| Compound | Space group | experiment | Theory | Remark | Formation energy [eV per atom] |
|---|---|---|---|---|---|
| monoclinic BaCaGeS4 | P21/m | - | GGA-PBEsol | - | -1.46 |
| Zr$_{2}$Ta$_{2}$C$_{3}$ | C2/m | - | r2SCAN+rVV10 | - | -0.90 |
| MgSc$_{2}$HfO$_{6}$ | P$\bar{6}$m2 | - | GGA-PBEsol | - | -3.24 |
| MgTl$_{2}$HfTe$_{4}$ | P4$_{2}$/mcm | - | DFT-LDA | doubtful: it includes the strain energy of another functional's geometry | -0.39 |
| RuNi$_{5}$Cu$_{2}$ | P$\bar{6}$m2 | - | r²SCAN | doubtful: it includes the strain energy of another functional's geometry | 0.15 |
| RhPdNi$_{2}$Ge$_{2}$ | P4mm | - | GGA-PBEsol | - | -0.49 |
| Ta2RhTe6 | C2/m | - | GGA-PBEsol | doubtful: it includes the strain energy of another functional's geometry | -0.34 |
| VRuCoNi | Pmmm | - | mBEEF | doubtful: it includes the strain energy of another functional's geometry | -0.23 |
| C$_{5}$H$_{5}$ClIN | P2$_{1}$/m | - | rVV10 | - | -0.19 |
| TaWCSi | R3m | - | DFT-LDA | doubtful: it includes the strain energy of another functional's geometry | -0.19 |
| SrAgAl | P$\bar{6}$2m | - | PET-MAD-S 1.6 (machine-learned potential) | - | -0.28 |
| Fe$_{3}$Rh$_{5}$ | P4/mmm | - | BEEF-vdW | doubtful: it includes the strain energy of another functional's geometry | 0.03 |
| MgAlGaHfO$_{6}$ | R3 | - | RPA@r2SCAN | - | -3.06 |
| SrCrO$_{4}$ | Pnma | SrCrO4 (monoclinic, P21/c): formation enthalpy = -1435 kJ/mol | DFT-LDA | doubtful: it includes the strain energy of another functional's geometry | -2.75 |
| TiPtSi | Pnma | - | PET-OMat-S (machine-learned potential) | - | -1.00 |
| B$_{2}$S$_{3}$ | P3$_{1}$21 | B2S3 (phase not stated): formation enthalpy = -57 kcal/mol (298 K) | GGA-PBEsol | - | -0.30 |
| TiNi$_{2}$In | P4/mmm | TiNi2In (Fm-3m): formation enthalpy = -114 kJ/mol (by high-temperature direct reaction calorimetry) | r²SCAN | - | -0.35 |
| Pd$_{2}$Se$_{3}$ | R$\bar{3}$m | - | RPA@r2SCAN | - | -0.23 |
| GaAlPAs | Pmm2 | - | RPA@r2SCAN | - | -0.59 |
| Ta$_{2}$ZnC | R$\bar{3}$m | - | GGA-PBEsol | - | -0.41 |
| Cu$_{2}$PbSe$_{2}$Te | Imm2 | - | HSE | doubtful: it includes the strain energy of another functional's geometry | -0.21 |
| Mg5AgIn | P4/mmm | - | DFT-LDA | doubtful: it includes the strain energy of another functional's geometry | -0.14 |
| Y3ZnN | P4/mmm | - | WC | - | -0.83 |
| Y$_{3}$Ni$_{2}$Cu$_{3}$ | P$\bar{6}$2m | - | GGA-PBEsol | - | -0.28 |